Simulation summary

DFT (r2SCAN) gives YSc2N3 (space group C2/m) (ε_biax = +1.5% in the (001) plane) an average volume per atom of 12.8 Å3/atom. DFT (PBEsol) predicts that Pd3Bi2Se2 (space group R-3m) has an average volume per atom of 20.9 Å3/atom. DFT (PBE) predicts that Al3BSb2As2 (space group Pmm2) has an average volume per atom of 24.0 Å3/atom. DFT (PBEsol) predicts that LaCuSTe (space group P21/c) (ε_biax = +1.5% in the (010) plane) has an average volume per atom of 23.1 Å3/atom. In experiments on unstrained LaCuSTe (P21/c), the volume is 23.46 Å³/atom (153 K, diffraction). CHGNet 0.3.0 (machine-learned potential) gives α-MgH2 (P = 4 GPa) an average volume per atom of 9.6 Å3/atom. In experiments on MgH2 (P42/mnm) at ambient pressure, the volume is 10.27 Å³/atom (diffraction). DFT (PBE) gives LuLaRu6Si4 (space group P6/mmm) (P = 3 GPa) an average volume per atom of 16.3 Å3/atom. DFT (PBEsol) predicts that Pt (space group Fm-3m) has an average volume per atom of 15.1 Å3/atom. Experimentally, it has a volume of 15.09 Å³/atom (diffraction). PET-MAD-S 1.6 (machine-learned potential) predicts that Zr2PbSiO8 (space group I-4m2) (+2.4% uniaxial strain along [001]) has an average volume per atom of 12.6 Å3/atom. DFT (PBEsol) predicts that Cd3MgSn2O8 (space group Pm) (ε_biax = -1% in the (100) plane) has an average volume per atom of 12.1 Å3/atom. r²SCAN+D3(BJ) predicts that InGaTe2 (space group P-6m2) has an average volume per atom of 32.9 Å3/atom. rVV10 gives WTaS4 (space group P-3m1) an average volume per atom of 19.3 Å3/atom. PBE+D3(BJ) predicts that trigonal Se (ε_biax = -1.6% in the (10-10) plane) has an average volume per atom of 24.0 Å3/atom. As measured, unstrained Se (P3221) has a volume of 27.10 Å³/atom (diffraction). rev-vdW-DF2 predicts that h-BN (P = 1 GPa) has an average volume per atom of 8.7 Å3/atom. As measured, BN (P63/mmc) at ambient pressure has a volume of 9.04 Å³/atom (diffraction). DFT (PBEsol) predicts that InNbC2 (space group P3m1) (25% unlike-species pairs, P3m1 ordering) has an average volume per atom of 14.9 Å3/atom. BLYP predicts that cubic PbTiO3 (space group Pm-3m) (optimization started from an orthorhombic Pmmm cell) has an average volume per atom of 12.8 Å3/atom. Measurements on PbTiO3 (P4mm) find a volume of 12.67 Å³/atom (158 K, diffraction). SevenNet-l3i5 (machine-learned potential) predicts that NaCl-type BaS (ε_biax = +1% in the (001) plane) has an average volume per atom of 34.2 Å3/atom. Experiment gives unstrained BaS (Fm-3m) a volume of 32.58 Å³/atom (diffraction).